DFT results

Formula	Symmetry	Case	Method	Remark	Electron affinity (EA) [eV]	expt.
SnSi3	P3m1	(11-20) surface, 8.1 Å film, hydrogen-capped	DFT-r2SCAN	-	3.15	-
HgZn4Se3Te2	R3m	(11-20) surface, 8.3 Å film	DFT-PBE	-	3.84	-
wolframite-type magnesium tungsten oxide	-	(010) slab, t_film = 5.8 Å	DFT-PBE	-	3.21	-
In4NPAs2	R3m	(11-20) slab, t_film = 8.1 Å	DFT-r2SCAN	-	4.41	-
alpha-germanium monotelluride	R3m	(11-20) slab, t_film = 6.3 Å	RPBE	-	4.17	GeTe (R3m): electron affinity 4.2 eV (2e+20 carriers per cm³, from Al-Al2O3-GeTe junction, tunnelling)
α-gallia	-	(10-11) slab, t_film = 6.2 Å	DFT-PBE	-	4.99	Ga2O3 (C2/m): electron affinity 4 eV (approximate)
BiSb3Te6	Pm	isolated sheet, 2-layer-thick film	PBEsol+D3	-	4.37	-
stishovite (silicon dioxide)	P42/mnm	(100) slab, t_film = 10.6 Å	HSE06@PBE	-	3.46	SiO2 (amorphous): electron affinity 0.9 eV (298 K)
zinc germanium nitride (ZnGeN2)	R3m	(11-20) slab, t_film = 8.0 Å	DFT-PBEsol	-	5.07	-
GeSSe	P3m1	isolated sheet, 3-layer-thick film	DFT-HSE06	doubtful	6.04	-
diamond cubic Si	Fd-3m	(111) surface, 18.9 Å film, hydrogen-capped	DFT-PBE	-	3.87	-
ordered InP0.6Sb0.4	R3m	(11-20) slab, t_film = 4.3 Å	r2SCAN+D4	-	3.60	-
InGaAlAs3	P3m1	(11-20) slab, t_film = 4.1 Å	DFT-PBEsol	-	3.72	-
lithium hexafluorozirconate (Li2ZrF6)	P-31m	(10-10) slab, t_film = 17.2 Å	DFT (LDA)	-	2.25	-
α-Mg3Bi2	P-3m1	(11-20) surface, 4.7 Å film	SCAN	-	3.63	-
MoAsF	R3m	sheet, 2 layers	DFT-HSE06	doubtful	4.82	-
Sb2STe2	R3m	isolated sheet, 3-layer-thick film	PBE+D3(BJ)	doubtful	5.62	-
CdPSe3	R-3	isolated sheet, layer number N = 1	DFT-HSE06	-	3.87	-
ordered Mg0.5Cd0.5S	R3m	(11-20) slab, t_film = 4.1 Å	DFT-r2SCAN	-	3.38	-
Zn2SSe	R3m	(11-20) surface, 7.9 Å film	rev-vdW-DF2	-	4.07	-
ordered In0.5Ga0.5Se	R3m	isolated sheet, 2-layer-thick film	PBE+D3(BJ)	doubtful	4.31	-
tetragonal rutile stannic oxide	-	(100) slab, t_film = 9.5 Å	PW91	-	6.45	SnO2 (P42/mnm): electron affinity 4.45 eV
hafnium germanate (HfGeO4)	Cmmm	(100) slab, t_film = 16.5 Å	PW91	-	6.96	-
BiSbSTe2	R3m	isolated sheet, 3-layer-thick film	PBE+D3(BJ)	doubtful	4.03	-
TiSiO4	Cmmm	(100) surface, 12.6 Å film	DFT-PBE	-	6.16	-
rock-salt sodium bromide	-	(110) slab, t_film = 6.4 Å	SCAN	-	1.98	NaBr (Fm-3m): electron affinity 0.4 eV (experimental parameter quoted from the review by Poole et al.)
ordered InP0.8As0.2	I-4m2	(100) slab, t_film = 6.4 Å	revPBE+D3(BJ)	-	4.36	-
lithium bismuthide (Li3Bi)	P63/mmc	(0001) slab, t_film = 16.9 Å	PBE+D3(BJ)	-	2.46	-
zinc-blende GaSb	F-43m	(110) surface, 17.6 Å film	PW91	-	3.95	electron affinity 4.06 eV (single crystal, (110) face, photoelectric threshold minus gap)
InAl2SbAs2	Imm2	(100) slab, t_film = 10.5 Å	DFT-r2SCAN	-	4.24	-
ordered HfSe0.75S1.25	-	isolated sheet	TPSS	-	5.17	-
cubic mercuric telluride	F-43m	(110) slab, t_film = 9.2 Å	DFT-HSE06	-	4.04	HgTe (F-43m): electron affinity 5.5 eV